Computed values

Measurements on Bi1 O4 Ta1 (Pnna) find a volume of 13.72 Å³/atom (diffraction). Calculations on Bi1 O4 Ta1 (space group I41/a) with PBEsol yield a mean atomic volume of 13.2 Å³ per atom.
With PBEsol, we obtain for B2 Ba1 O6 Pb1 (space group R-3) (+1% biaxial strain in the (10-10) plane) a mean atomic volume of 13.8 Å³ per atom.
With r²SCAN, we obtain for AuAlS2 (space group R-3m) (+2% biaxial strain in the (0001) plane) a mean atomic volume of 20.0 Å³ per atom.
With MS1, we obtain for Al1 Au1 (space group Pm-3m) a mean atomic volume of 15.8 Å³ per atom.
With MACE-MPA-0 (machine-learned potential), we obtain for InAl4N5 (space group I-4m2) a mean atomic volume of 11.6 Å³ per atom.
Experimentally, Ba2 La1 Nb1 O6 (C2/m) has a volume of 16.10 Å³/atom (diffraction). With r²SCAN, we obtain for Ba2 La1 Nb1 O6 (space group C2/m) a mean atomic volume of 16.2 Å³ per atom.
With r²SCAN+SOC, we obtain for C7Si (space group R3m) a mean atomic volume of 6.8 Å³ per atom.
Calculations on Ni1 Ru1 Y4 (space group I422) with BLYP yield a mean atomic volume of 25.1 Å³ per atom.